First-principles data

[vdW-DF-cx] LiO2 [Pbca], (001) surface, 11.0 Å film: calculated bandgap energy = 0.35 eV
[MACE-MPA-0 (machine-learned potential)] Co2PtNi9 [P-3m1]: Voigt–Reuss–Hill shear modulus = 100.5 GPa, Hill-averaged Young's modulus = 261.5 GPa, highest Γ-point phonon frequency of the simulation cell = 276.3 1/cm, formation energy referenced to the Pm-3m phases of PtNi3 and CoNi3 = 6.253 meV per atom, VRH Poisson's ratio = 0.302, polycrystalline P-wave velocity = 5.890 km/s
[GGA-PBEsol] Mg5PdAl [P4/mmm]: average DOS within approximately ±0.4 eV of the Fermi level = 0.364 states/eV per atom
[r2SCAN meta-GGA] La3Zn2Al(110) [P4/mmm], d_slab = 7.8 Å: E_vac − E_F = 3.11 eV
[r2SCAN meta-GGA] ordered CrW0.5Mo0.5C2 [Pmm2], Mn substituting for Cr (Mn_{Cr}) (site 2 of 2), site fraction 1/8: a = 2.735 Å, lattice constant b = 2.815 Å, unit cell dimension c = 9.691 Å, average distance from the impurity site to the 6 nearest atoms = 2.082 Å, change in cell volume per atom = -0.274 %
[HISS+SOC] TaGeSb(100) [P4/nmm], d_slab = 7.4 Å: average DOS within approximately ±0.2 eV of the Fermi level = 0.559 states/eV per atom
[r²SCAN+SOC] ordered Sn0.25Ge0.75(001) [Cmcm], hydrogen-terminated film, 8.3 Å thick: electron affinity χ = 3.49 eV
[MS-PBEl] WCr, (001) film, about 12 Å thick: average DOS within approximately ±0.2 eV of the Fermi level = 0.981 states/eV per atom
[HSE06 hybrid DFT] SrPtCuAs2(100) [P4/nmm], d_slab = 4.3 Å (remark: doubtful: it includes the strain energy of another functional's geometry): γ_surf = 0.74 J m⁻²
[HSE06 hybrid DFT] RhPtGe2(010) [Pmn2_1], d_slab = 11.1 Å (remark: doubtful: it includes the strain energy of another functional's geometry): γ_surf = 2.16 J m⁻²
[PET-MAD-S 1.6 (machine-learned potential)] Ta8PdPt [P-1]: isotropic aggregate V_S = 2.000 km/s, Θ_D (elastic) = 257.7 K
[GGA-PBEsol] molybdenum dinitride (MoN2) [P-6m2], (11-20)-oriented surface, d_slab = 14.4 Å: γ_surf = 3.33 J m⁻²
[r2SCAN meta-GGA] Ta3Al2C [P4_132], S substituting for C (S_{C}), site fraction 1/4: energy of substitution = 0.69 eV
[GGA-PBEsol] ordered Hf0.5Ti0.5As0.5P0.5 [P6_3mc], neutral As monovacancy (V_{As}), 32-atom supercell: average DOS within approximately ±0.4 eV of the Fermi level = 0.418 states/eV per atom
[HSE06 hybrid DFT] AgIn4(110) [I4/m], d_slab = 9.8 Å (remark: doubtful: it includes the strain energy of another functional's geometry): γ_surf = 0.36 J m⁻²
[PET-OMat-S (machine-learned potential)] Zr3Pt4Si4 [Immm]: compression modulus = 181 GPa
[GGA-PBEsol] Ruddlesden-Popper K3Zn2F7, rubidium-on-potassium substitution (12-fold site), 1 out of 6: energy of substitution = 0.08 eV
[HSE06 hybrid DFT] ordered AgBr0.75I0.25 [I-42m], neutral Br monovacancy (V_{Br}) (site 1 of 2), 32-atom supercell: calculated largest eigenvalue gap in the neighborhood of the Fermi level = 2.530 eV, calculated gap between the highest occupied and lowest unoccupied levels = 0.000 eV; vs expt.: undoped AgBr0.75I0.25 (alloy, Fm-3m): band gap 2.45 eV (4.2 K, analysis of the indirect optical absorption edge)
[PET-OMat-S (machine-learned potential)] RuNi8(101) [I4/mmm], d_slab = 12.7 Å: γ_surf = 2.38 J m⁻²
[r2SCAN meta-GGA] MoRh4 [C2/m], W substituting for Mo, 1 in 6: energy of substitution = -0.05 eV
[GGA-PBEsol] Mg2RuCoSb2 [C2/c], neutral Mg-on-Co antisite (Mg_{Co}), 24-atom supercell: average DOS within approximately ±0.4 eV of the Fermi level = 0.567 states/eV per atom, spin polarization around the Fermi energy = -0.66 %, net spin magnetisation per cell = 0.469 Bohr magnetons, largest local spin magnetic moment μ_spin = 0.271 Bohr magnetons
[optPBE-vdW] Ge3Si6C(11-20) [R3m], d_slab = 7.5 Å: calculated bandgap energy = 0.00 eV
[GGA-PBEsol] Ba2CuSi2O7 [C2/c], neutral Ar interstitial defect (Ar_{i}), 24-atom supercell (remark: doubtful: two programs disagree under PBEsol): net spin magnetisation per cell = 2 Bohr magnetons, largest local spin magnetic moment μ_spin = 0.591 Bohr magnetons
[HSE06 hybrid DFT] HfZrSnS6, Ti substituting for Sn (Ti_{Sn}) in a sheet, site fraction 1/4: E_vac − E_VBM = 7.21 eV
[r2SCAN meta-GGA] InGaB2N4 [I-42m], neutral N vacancy, 32-atom cell, from the pure elements: formation enthalpy = 2.01 eV
[HSE06 hybrid DFT] BaCaAl4O8 [Pm]: calculated bandgap energy = 6.01 eV
[rVV10] CdHg5S6 [P1], neutral Hg monovacancy (V_{Hg}) (site 3 of 3), 24-atom supercell (remark: doubtful): net spin magnetisation per cell = 0.344 Bohr magnetons, largest local spin magnetic moment μ_spin = 0.133 Bohr magnetons
[SCAN] MnAl12 [Im-3]: average DOS within approximately ±0.4 eV of the Fermi level = 0.285 states/eV per atom
[GGA-PBEsol] Pt5GeP [P4/mmm]: average DOS within approximately ±0.4 eV of the Fermi level = 0.461 states/eV per atom
[optB88-vdW] ScZrIrAg(110) [F-43m], d_slab = 9.3 Å: average DOS within approximately ±0.2 eV of the Fermi level = 0.841 states/eV per atom
[PET-MAD-S 1.6 (machine-learned potential)] Sc3As2S [Immm]: volume = 19.6 Å³/atom
[HSEsol] HfPd2Au6, (100) film, roughly 12 angstroms thick, using the ordered phase's crystallographic axes, outermost gold atoms replaced by silver: average DOS within approximately ±0.2 eV of the Fermi level = 0.339 states/eV per atom